DFT results

Task: estimate the r2SCAN meta-GGA result for Ni2GeSi in P21/c.
Answer: cell volume per atom 12.6 A^3/atom

Q: What does DFT (PBE) give for Ti3MoN2 in Imm2 ((001) in-plane biaxial strain of -1%)?
A: The cell volume per atom is 12.4 A^3/atom.

Task: estimate the HSE06 hybrid DFT result for epsilon-FeSi (remark: doubtful: the step to a band edge, which was taken from another method's bands, may not hold here).
Answer: calculated band gap 1.43 eV
As measured, it has a band gap of 0.07 eV (cubic B20, single crystal, infrared reflectivity).

Task: estimate the DFT (PBE) result for WMoN2 in P3m1 ((10-10) in-plane biaxial strain of -3%).
Answer: ΔE vs. the undeformed cell 24.77 meV atom⁻¹ and mean in-plane stress σ∥ (positive = tensile) -8.469 GPa